Sn3PbS2Se2, 2D form, +3% equibiaxial in-plane strain
functional: PBEsol
calculated electronic band gap: 1.2 eV

Li2TaNbO6 [C2, no. 5], +1% [010] uniaxial strain
functional: MS2
calculated electronic band gap: 4.1 eV

Pb4SSe3 [I4/mmm, no. 139]
functional: HSE06
calculated electronic band gap: 0.6 eV

dolomite CaMgC2O6, (0001) in-plane biaxial strain of -3.6%, no out-of-plane cell relaxation
functional: PBEsol
calculated electronic band gap: 5.0 eV

RuCuGa4 [Pmmm, no. 47], (001) in-plane biaxial strain of +1.5%, no out-of-plane cell relaxation
functional: PBE
calculated electronic band gap: 0.0 eV

ZrTi3O8 [P2/m]
functional: PBEsol+U
calculated electronic band gap: 2.3 eV

zinc-blende gallium(III) antimonide [F-43m, no. 216]
functional: HSE06
calculated electronic band gap: 0.7 eV
experimental value: band gap 0.81 eV (zincblende, 4 K)

Cs2IBr [Fm-3m, no. 225], under biaxial strain of -1.6% in the (001) plane
functional: PBEsol0
calculated electronic band gap: 5.9 eV

Na3InF6 (sodium hexafluoroindate) [Fm-3m, no. 225]
functional: GLLB-SC
calculated electronic band gap: 9.8 eV

V2WMoS8 [P-6m2, no. 187], under biaxial strain of +1.5% in the (0001) plane
functional: r2SCAN
calculated electronic band gap: 0.0 eV

HfZrTi2Se8 [Pmm2, no. 25], applied [100]–[010] shear of +1.8%
functional: HSEsol
calculated electronic band gap: 0.5 eV

KBiO2 [P4mm, no. 99], constrained to the AgBiO2 lattice
functional: PBEsol
calculated electronic band gap: 1.1 eV

GeO2 (germanium oxide) [C2/c, no. 15]
functional: HSE06@PBE
calculated electronic band gap: 5.5 eV
experimental value: GeO2 (amorphous): optical gap 5.6 eV (absorption edge, fused glass)

Ba3MgNb2O9 (barium magnesium niobium oxide) [P-3m1, no. 164]
functional: WC
calculated electronic band gap: 2.8 eV

anatase-type stannic oxide [I4_1/amd, no. 141]
functional: HSE06@PBE
calculated electronic band gap: 3.3 eV
experimental value: SnO2 (rutile, P42/mnm): band gap 3.7 eV (0 K)

hexagonal close-packed elemental tin, at p = 1.5 GPa
functional: r2SCAN
calculated electronic band gap: 0.0 eV
experimental value: Sn (α) at ambient pressure: band gap 0.0 eV (0 K, direct)

SnHg3Se3Te [P4mm, no. 99]
functional: rev-vdW-DF2
calculated electronic band gap: 0.0 eV

CsCl-type nickel monoaluminide, under biaxial strain of -0.75% in the (111) plane
functional: LDA
calculated electronic band gap: 0.0 eV
experimental value: unstrained NiAl (CsCl structure, Pm-3m): band gap 0 eV (metallic, no gap)

GaB5N3P3 [P3m1], at 4.5 GPa
functional: r2SCAN+rVV10
calculated electronic band gap: 0.0 eV

Bi2STe2 [R3m, no. 160], at p = 4.5 GPa
functional: PBE+D3(BJ)
calculated electronic band gap: 0.5 eV
experimental value: Bi2STe2 (R-3m) at ambient pressure: band gap 0.22 eV (polycrystal, from the Seebeck coefficient against temperature)

PbI2 (lead diiodide) [P4_2/mnm, no. 136]
functional: HSE06
calculated electronic band gap: 2.7 eV
experimental value: PbI2 (hexagonal, P-3m1): band gap 2.57 eV

Zr2NbN3 [Immm], +2.4% biaxial strain in the (001) plane
functional: PBE
calculated electronic band gap: 0.0 eV

WSSe [P-3m1, no. 164], under biaxial strain of +2% in the (0001) plane
functional: HSE06@PBE
calculated electronic band gap: 0.7 eV
experimental value: WSSe (P3m1): optical gap 1.9 eV (film, 1 layer, 0 K, photoluminescence)

CoPtPdRu [Pmmm, no. 47]
functional: LDA
calculated electronic band gap: 0.0 eV